Calculated properties

[PBE0] Heusler Ni2MnSn (#225): local spin moment on Ni = 0.24 μB, local spin moment on Mn = 4.14 μB
[PBE] La3CuO2S3 (#62): formation enthalpy = -2.41 eV per atom
[r²SCANh] Ta2NiS5 (#63): formation enthalpy = -1.10 eV per atom
[revTPSS] α-Dy: bulk modulus B0 = 42 GPa [observed: bulk modulus = 38.4 GPa (measurement temperature between 1 and 300 K)]
[r²SCAN+D4] wolframite InTaO4: bulk modulus B0 = 192 GPa [observed: bulk modulus = 179 GPa (wolframite)]
[AM05] chalcopyrite CdSnP2: formation enthalpy = -0.10 eV per atom [observed: formation enthalpy = -89.8 kJ/mol, or -0.233 eV/atom]
[PBE0] fluorite-type SrCl2 (#225): bulk modulus B0 = 36 GPa [observed: bulk modulus = 32.83 GPa (fluorite, 300 K, isothermal, from single-crystal constants, pulse ultrasonic elastic constants)]
[BEEF-vdW] Ti2GaN (P63/mmc): V/N = 13.2 Å³/atom
[rVV10] B20 MnSi (P213): V/N = 11.7 Å³/atom [observed: volume = 11.82 Å³/atom (diffraction)]
[r²SCAN+D4] cubic BSb: unit cell dimension a = 5.230 Å
[OFR2] half-Heusler HfCoSb (#216): bulk modulus B0 = 157 GPa
[revPBE] Bi6Cu3S10I (#62): V/N = 25.6 Å³/atom [observed: volume = 23.98 Å³/atom (296 K, diffraction)]